Calculated properties

## pyrochroite H2MnO2
LDA+U results
remark: not the ground state
net spin moment: 1.00 Bohr magnetons per atom

## (11-20) L11 NiCu surface (space group R-3m, rhombohedral), 6.2 Å slab
GGA-PBEsol results
net spin moment: 0.18 Bohr magnetons per atom

## (001) B1 manganese monoxide surface, 4.3 Å slab
optB88-vdW results
remark: not the ground state
net spin moment: 2.46 Bohr magnetons per atom

## FePd (iron palladium) (space group R-3m, rhombohedral), (11-20) slab, 4.0 Å slab
DFT-LDA results
net spin moment: 1.67 Bohr magnetons per atom

## (11-20) RhCo4Ni2 surface (space group R3m, rhombohedral), 3.8 Å slab
GGA-PBE results
net spin moment: 1.41 Bohr magnetons per atom

## (100) Pd2Ni5 surface (space group C2/m, monoclinic), 4.0 Å slab
DFT-LDA results
net spin moment: 0.62 Bohr magnetons per atom

## hexagonal close-packed nickel
WC results
net spin moment: 0.62 Bohr magnetons per atom
expt.: Ni (Fm-3m): saturation moment per atom 0.6158 μB (0 K, saturation magnetisation)

## MnBi (manganese bismuth) (space group P6_3/mmc, hexagonal), (10-10) slab, 7.5 Å slab
GGA-PBE results
net spin moment: 1.83 Bohr magnetons per atom

## (010) Li2MnO2F surface (space group Cc, monoclinic), 4.4 Å slab
LDA+U results
net spin moment: 0.67 Bohr magnetons per atom

## (110) FeNiZnSn surface (space group P4mm, tetragonal), 4.3 Å slab
GGA-PBE results
net spin moment: 0.64 Bohr magnetons per atom

## L10 FeNi (space group P4/mmm, tetragonal)
GGA-PBE results
net spin moment: 1.62 Bohr magnetons per atom
expt.: Fe0.5Ni0.5 (alloy, Fm-3m): saturation moment per atom 1.65 μB (magnetisation)

## (110) bcc iron surface (space group Im-3m, cubic), 10.0 Å slab
optB88-vdW results
net spin moment: 2.41 Bohr magnetons per atom

## CuFe (space group R-3m), (11-20) surface, 7.4 Å film
GGA-PBEsol results
net spin moment: 1.33 Bohr magnetons per atom

## (11-20) CoAg surface (space group R-3m, rhombohedral), 9.3 Å slab
GGA-PBEsol results
net spin moment: 0.86 Bohr magnetons per atom

## GdZn (space group Pm-3m, cubic)
GGA-PBEsol results
net spin moment: 3.74 Bohr magnetons per atom
expt.: saturation moment per atom 3.35 μB (CsCl type)

## TiCo5In2N2 (space group I4/mmm, tetragonal)
HSE06 hybrid DFT results
net spin moment: 0.70 Bohr magnetons per atom

## NbMnGe (space group P-62m, hexagonal)
GGA-PBE results
net spin moment: 0.26 Bohr magnetons per atom

## Cr2MoS6 (space group C2/m), sheet, 2 layers
PBE+D3(BJ) results
net spin moment: 0.26 Bohr magnetons per atom

## Mn3Sn (space group P6_3/mmc, hexagonal)
GGA-PBE results
net spin moment: 1.29 Bohr magnetons per atom

## CoFe, (110) film, about 10 Å thick, with Ti for the outermost Fe
r2SCAN meta-GGA results
remark: doubtful
net spin moment: 1.46 Bohr magnetons per atom

## Fe2Ni (space group P-3m1, trigonal)
DFT-LDA results
net spin moment: 1.86 Bohr magnetons per atom

## Fe3Pt6Ni2Ag (space group C2/m, monoclinic)
GGA-PBE results
net spin moment: 1.12 Bohr magnetons per atom

## FeNiB2, (010) film, about 7 Å thick (on the ordered crystal's own axes), with Mn for the outermost Fe
GGA-PBEsol results
net spin moment: 0.38 Bohr magnetons per atom

## (0001) hexagonal vanadium disilicide surface, 6.3 Å slab
GGA-PBEsol results
net spin moment: 0.28 Bohr magnetons per atom